Calculated properties

compound; symmetry; functional; remark; formation energy [eV/atom]; observed
Mg2Co3Fe3C2; P-4m2; DFT-PBEsol; -; -0.07; -
TiZrCrN3; I4mm; DFT-PBE; -; -1.24; -
Sc3TiN4; Pm-3m; DFT (r2SCAN); -; -2.12; -
GeZrTi2O8; #119; SevenNet-0 (machine-learned potential); -; -2.52; -
SnSi3O8; #71; DFT-PBE; -; -2.25; -
CdSnAsBi; #160; PET-OMAD-S (machine-learned potential); -; 0.01; -
Mg3ZnO4; Cmmm; r²SCAN+rVV10; -; -2.67; -
Ag3Sn; #221; DFT-PBE; -; 0.03; Ag3Sn (Pmmn): formation enthalpy -18.76 kJ/mol (298.15 K, solid-state EMF at 327-427 K)
Pb2GeSiO8; Pm; DFT-PBEsol; -; -1.46; -
Zn2HfSiO6; #146; DFT-PBE; -; -2.28; -
TiWCu6; #25; rSCAN; doubtful: it includes the strain energy of another functional's geometry; 0.15; -
Li2HfWO6; #146; DFT-PBE; -; -2.58; -
Pt2Pd2GeSi3; #6; rSCAN; doubtful: it includes the strain energy of another functional's geometry; -0.53; -
InGa2PAs2; #119; MACE-MPA-0 (machine-learned potential); -; -0.31; -
Ni4AlSi; P-6m2; DFT-PBE; -; -0.48; -
wurtzite SiGe; P63mc; rVV10; doubtful: it includes the strain energy of another functional's geometry; 0.06; -
YGa2Al3N6; Cm; PET-MAD-S 1.6 (machine-learned potential); -; -1.25; -
In2AlGaSb3As; #8; r²SCAN+D3(BJ)-ATM; -; -0.26; -
ZnSiN2 (zinc silicon nitride); #187; DFT-PBE; -; 0.32; -
Sn3Ge5; #25; PET-OMat-S (machine-learned potential); -; 0.05; -
rock-salt vanadium nitride; #225; DFT-PBE; -; -1.00; formation enthalpy -52 kcal/mol (298 K)
Co2Ni; #164; PET-OMat-S (machine-learned potential); -; 0.01; -
CuRuSeTe; #160; DFT-PBE; doubtful: it includes the strain energy of another functional's geometry; 0.24; -
HfPtSi; #62; DFT-PBE; doubtful: it includes the strain energy of another functional's geometry; -1.07; -
WMoS3Se; #156; DFT-PBE; doubtful: it includes the strain energy of another functional's geometry; -0.79; -
TaWB2; #166; PET-OMAD-S (machine-learned potential); -; -0.43; -
MgCu2HfTe4; #82; DFT-PBE; -; -0.41; -
Sr2TiPbO6; #225; MACE-MPA-0 (machine-learned potential); -; -2.52; -
Co2Ni2Cu; #166; RPBE; doubtful: it includes the strain energy of another functional's geometry; 0.10; -
Mg2PbPBr3; #123; PBE+D3; -; -0.95; -
Bi2PbSnO6; #148; DFT-PBEsol; -; -1.31; -
Cs3NbO8; #121; DFT-PBEsol; -; -1.46; -